Calculations on a neutral carbon vacancy (site 4 of 8) in SiC₄ [No. 160] (40-atom cell, Si-rich) with PBE+D3 (remark: doubtful: it includes the strain energy of another functional's geometry) yield a formation energy of 5.20 eV.

With PBE, we obtain for a neutral magnesium-on-manganese antisite in Li₂MgMn₃O₈ [No. 166] (56-atom cell) a mean outward shift of the defect site's first shell of neighbours of 0.143 Å and a largest shift of a host atom of 0.163 Å.

With PBEsol, we obtain for B33 ZrNi a lattice constant a of 3.259 Å, a lattice constant b of 9.867 Å and a lattice constant c of 4.020 Å. In experiments on it, a = 3.268, c = 4.101 Å (on the paper's own axes).

With PBE, we obtain for PdNi₄ [No. 166] a lattice constant a of 2.587 Å, a lattice constant c of 30.96 Å, a density of 9.468 g/cm³, a mean distance to the nearest neighbour of 2.493 Å and a shortest distance between two atoms of 2.470 Å.

With PBE, we obtain for the (101̄0) face of LiGaGe-type LiZnSb (3.9 Å film) a surface energy of 0.63 J/m².

Calculations on a (111) film of La3Mg (about 12 Å thick) with PBEsol yield a work function of 3.19 eV.

Calculations on the (0 1 0) face of Cd₃S₂Se [No. 44] (12.6 Å film) with r2SCAN yield an electron affinity of 4.35 eV.

With MEAM (force field), we obtain for MnFeCo2 [P4mm] a bulk modulus of 180 GPa.

Calculations on a neutral carbon vacancy (next to 1 Ga and 3 Nb) in GaNbC₂ [No. 186] (32-atom cell) with HSE03 yield a net spin moment of the cell of 0.000 μB and a largest spin moment on one atom of 0.000 μB.

With PBEsol, we obtain for a neutral Si vacancy (site 1 of 4) in SnGeSi4N8 [Pm] (28-atom cell) (remark: doubtful) a largest spin moment on one atom of 0.717 μB.

With PBEsol, we obtain for a neutral silicon vacancy (site 1 of 2) in SiO₂ [No. 4] (36-atom cell, O-rich) a formation energy of 7.36 eV.

Calculations on a neutral Bi vacancy in Li2NbBiO6 [R3] (40-atom cell, from the pure elements) with SevenNet-0 (machine-learned potential) yield a formation energy of 4.93 eV.

Calculations on the (112̄0) face of CdS [No. 194] (11.5 Å film) with HSEsol yield an electron affinity of 4.57 eV. In experiments on CdS (P63mc), the electron affinity is 4.5 eV (n-type).

Calculations on the (112̄0) face of La₂O₂Se [No. 164] (6.1 Å film) with PBE yield an electron affinity of 1.89 eV.

Calculations on NbMo₂WTe₈ [No. 6] with r²SCAN+D3(BJ)-ATM (remark: doubtful: it includes the strain energy of another functional's geometry) yield an energy of mixing from NbW3Te8 and NbMo3Te8 in the Pm structure of -0.932 meV/atom.

Calculations on the (0 1 0) face of ordered Hf₀.₅Ti₀.₅Si₂ [No. 38] (3.6 Å film) with PBE yield a work function of 4.67 eV.